Computed values

Compound, Space group, System, Functional, Remark, Result, lab value
Mn2 N1 Zn2, P4/mmm, -, r2SCAN, doubtful: it relaxed to a cell whose proportions differ from the given one's by over 8%, magnetic moment 1.5 μB per atom, -
O6 Os1 Rh1 Sr2, R3̄, -, HSE06, -, largest spin moment on one atom 2.078 μB, -
As6 Ca4 Cu8 Ge1 Si1, I4̄2m, -, HSE06, -, volume 18 Å³ per atom, -
21H-SiC, P3m1, -2% biaxial strain in the (0001) plane, r2SCAN, -, volume 10 Å³ per atom, unstrained SiC (R3m): volume 10.33 Å³/atom (diffraction)
Ca1 Co1 O8 S2, C2/m, -, PBEsol, -, magnetic moment 0.2 μB per atom, -
Al1 Mn1 Pt1, P6₃/mmc, -, MACE-MPA-0 (machine-learned potential), -, bulk modulus 151 GPa, -
Pt1 Sn1 Sr1, P2₁3, -, LDA, -, density of states within about 0.4 eV of the Fermi level 0.382 states/eV per atom, -
Fe1 P1 Se1, P2₁/c, -0.75% uniaxial strain along [001], HSE06, -, calculated band gap 1.2 eV, -
Cu1 O2 Zn1, P3m1, -, PBEsol, -, formation energy -0.9 eV per atom, -
Pb3Te2Br2, C2/m, -0.75% biaxial strain in the (001) plane, r2SCAN, -, volume 38 Å³ per atom, -
Hg1 Se1, Pnma, -, HSE06+D3, -, calculated band gap 2.1 eV, Hg1 Se1 (F-43m): band gap 0.0 eV (zero-gap material)
Mn3 O6 W1, R3̄, -, LDA+SOC, not the ground state, "largest spin moment on one atom 4.325 μB; largest orbital moment on one atom, in size 0.034 μB", "Mn3 O6 W1 (Ni3TeO6-type, R3): ordered moment 4.2 μB (for Mn, 5 K, neutron powder diffraction)"
Ag1 Cd1 F3, Pm3̄m, -, r2SCAN, doubtful, hole mass (harmonic mean over directions) 0.983 m_e, -
Cs3TaO4, I-42m, -, r2SCAN, -, hole mass (harmonic mean over directions) 2.655 m_e, -
Co2 Li1 Si1, Fm3̄m, on the lattice of Co2FeSi, r2SCAN, -, elastic constant C44 105.0 GPa; largest spin moment on one atom 0.000 μB; Poisson's ratio (Hill average) 0.169; longitudinal speed of sound in a polycrystal 6.588 km/s; transverse speed of sound in a polycrystal 4.160 km/s; elastic Debye temperature 613.1 K, -
Al5 Ni1 Pd1 Sr1, Imm2, -, HSE06, -, bulk modulus 82 GPa, -
ScPO4, Cmcm, -, PBEsol, -, volume 12 Å³ per atom, ScPO4 (I41/amd): volume 10.50 Å³/atom (diffraction)
ZrO2, P3121, -, HSEsol, -, calculated smallest direct gap 6.175 eV, "ZrO2 (monoclinic, P21/c): smallest direct gap 5.3 eV (electron energy loss spectroscopy)"
C₄H₁₆Cl₄FeN₂, P2₁/c, at 2 GPa, SevenNet-l3i5+D3(BJ) (machine-learned potential), -, volume 10 Å³ per atom, "C4H16Cl4FeN2 (P21/c) at ambient pressure: volume 11.92 Å³/atom (173 K, diffraction)"
Co1 Mn2 N1, P6̄m2, on the lattice of Mn2IrN, BLYP, -, density of states within about 0.2 eV of the Fermi level 1.109 states/eV per atom; mean Fermi velocity 2.020 10⁵ m/s; spin polarisation near the Fermi level 23.70 %; largest spin moment on one atom 1.249 μB, -
Cd3Zn8, C2/m, -, PBEsol, -, mean distance from the Cd site to its 12 nearest neighbours 2.896 Å, -
C₁₄H₁₄PtO₁₆, P1̄, -, rVV10, doubtful, hole mass (harmonic mean over directions) 5.048 m_e, -
Co2 Ru1 Si5 Ti1, P3m1, -, r2SCAN, -, density of states within about 0.2 eV of the Fermi level 0.419 states/eV per atom, -
Ag1 Pd1 Ti8 Zn2, I4/mmm, -, r2SCAN, -, calculated band gap 0.0 eV, -
Nb1 Se8 Sn2 Ti1, P3m1, -, rVV10, -, volume 25 Å³ per atom, -
Cd3 S4 Zn1, R3̄m, -, PBEsol, -, volume 19 Å³ per atom, -
C3 Ge1 Si2, P3m1, -, LDA, -, density of states within about 0.2 eV of the Fermi level 0.254 states/eV per atom, -
Cu1 Ni1, P3m1, at 2 GPa, LDA, -, magnetic moment 0.2 μB per atom, -
LiAgAlInS4, I-4, -, LDA, -, formation energy -0.9 eV per atom, -
Co1 O6 P2, P3̄1m, on the lattice of CoAs2O6, r2SCAN, -, mean distance to the nearest neighbour 1.820 Å; mean distance from the P site to its 6 nearest neighbours 1.769 Å, -
C3 Ge1 Pb10, R3m, -, rev-vdW-DF2, -, formation energy 0.9 eV per atom, -
C₆H₃Cl₃, C2/c, at 3 GPa, r2SCAN+rVV10, -, volume 12 Å³ per atom, -